First-principles data

Compound; Space group; Case; Functional; Calculated lowest direct band-gap energy E_dir [eV]; experiment
LiCl; P6_3mc; -0.8% [0001] uniaxial strain; PBE0; 8.014; unstrained LiCl (rock salt, Fm-3m): band gap = 9.4 eV (mostly low-temperature values)
Bi2Sb2Se3STe2; Pm; -; PBE+D3(BJ); 0.556; -
Cd5STe4; R3m; -; r2SCAN meta-GGA; 0.719; -
CdZn2S2Se; I-4m2; -; AM05; 1.294; -
K3NaTe2O6; P-3; -; HSE06@PBE; 5.084; -
WMoS2Te2; P3m1; -; HSE06@PBE; 1.863; -
RbAgO; I4/mmm; -; HSE06@PBE; 2.980; -
SiO2; Pccn; +3% biaxial strain in (100), no Poisson relaxation; HSE06@PBE; 7.180; unstrained SiO2 (P42/mnm): optical gap = 8.75 eV (single crystal, 290 K, optical absorption threshold)